First-principles data

We ran DSH on rhombohedral ordered CdHf0.5Ti0.5O3 in #146 and found that its median of the optical transition energies is 9.582 eV.

We ran PBEsol on monoclinic lanthanum(III) tungstate in #15 and found that its onset of the high-absorption region (α ≥ 10/μm) is 4.044 eV, its reflectance R at λ = 589 nm is 15.22 %, its real refractive index (589 nm) is 2.279, its optical extinction coefficient at a wavelength of 589 nm is 0.000, its real refractive index (193 nm) is 2.042 and its optical extinction coefficient at a wavelength of 193 nm is 1.059.

We ran BEEF-vdW on the (010) surface of monoclinic CsZnInP2 in #12 (film thickness 8.3 Å) and found that its E_vac − E_CBM is 3.24 eV.

When a Bi-on-Y substitution (12-fold site) in hexagonal Y8Te in #189 (1 of 24 replaced) is calculated with LDA, the D(E) averaged from about 0.4 eV below to about 0.4 eV above E_F is 1.252 states/eV per atom.

We ran DD-RSH-CAM on tetragonal YGaAl6N8 in #111 and found that its calculated largest gap near E_F is 4.762 eV and its calculated energy of the lowest unoccupied state relative to the highest occupied state is 4.762 eV.

We ran r2SCAN on a neutral Al vacancy in tetragonal Mg3Pd4Al in #139 (cell size N_atoms = 32) and found that its average outward breathing displacement of the defect's nearest neighbours is 0.005 Å and its maximum atomic displacement in the host lattice is 0.049 Å.

Experimentally, ZnAg2SiS4 (Pc) has an optical gap of 3.28 eV (at an unstated temperature, by diffuse reflectance spectroscopy). When ZnAg2SiS4 in Fmm2 is calculated with B1WC, the calculated electronic band gap is 2.24 eV.

We ran PBEsol on the (100) surface of monoclinic ordered PdTeSe0.5S0.5 in #4 (film thickness 18.3 Å) and found that its electron work function is 4.82 eV.